Task: estimate the PBEsol+D3 result for Zn4GeSiO8 (I-4) (uniaxially strained by -1% along [110]) (remark: doubtful).
Answer: hole effective mass m_h* harmonically averaged over directions 3.323 mₑ

Task: estimate the LDA result for BP (P6_3/mmc) (uniaxially strained by -1% along [1-100]).
Answer: mean atomic volume 15.3 Å^3/atom
Experiment gives unstrained BP (F-43m) a volume of 11.68 Å³/atom (diffraction).

Task: estimate the rev-vdW-DF2 result for Heusler TiNi2Ga (Fm-3m) (on the lattice of TiNi2Al).
Answer: net spin moment 0.00 μB/atom

Task: estimate the PBEsol result for ScIn2AlO6 (P-6m2).
Answer: mean atomic volume 11.8 Å^3/atom

Task: estimate the PET-OMat-S (machine-learned potential) result for IrNiCu2Al4 (Pmmm) (remark: without LO-TO splitting).
Answer: highest phonon wavenumber at q = 0 (without LO–TO splitting) 380 cm^-1

Task: estimate the PBE result for Hf4CN3 (C2/m) (+3% isotropic strain within the (001) plane).
Answer: mean atomic volume 12.4 Å^3/atom

Q: What does HSE06@PBE give for a two-dimensional structure of InS (uniaxial Δa/a_0 = +3%, with a the shortest lattice vector)?
A: The calculated band gap E_g is 2.54 eV.

Task: estimate the MACE-MPA-0 (machine-learned potential) result for KTiZr2O6 (P4/mmm).
Answer: frequency of the lowest Γ-point optical mode (negative values denote imaginary frequencies) -285.8 cm^-1